Calculated properties

## rhombohedral S2Sb2Se (space group R-3m)
r2SCAN+D3(BJ) results
calculated smallest direct gap: 0.645 eV
observed: S2Sb2Se (alloy, Pnma): band gap 1.42 eV (film, optical transmission)

## γ-GaSe (space group R3m), +1.5% uniaxial strain along [11-20], other dimensions held
HSE06+D3 results
calculated smallest direct gap: 1.736 eV
hole effective mass mh* harmonically averaged over directions: 0.354 m0
observed: GaSe (phase not stated): hole mass 0.5 m_e (density-of-states, approximate value, p-type, Hall constant); unstrained GaSe (R3m): band gap 2.1 eV (Photoluminescence)

## corundum-type indium oxide
GW (G0W0@PBEsol) results
calculated smallest direct gap: 2.390 eV
observed: In2O3 (bixbyite, Ia-3): band gap 2.9 eV

## Cs4TaV3N8 (space group P-4m2)
OFR2 results
calculated smallest direct gap: 0.852 eV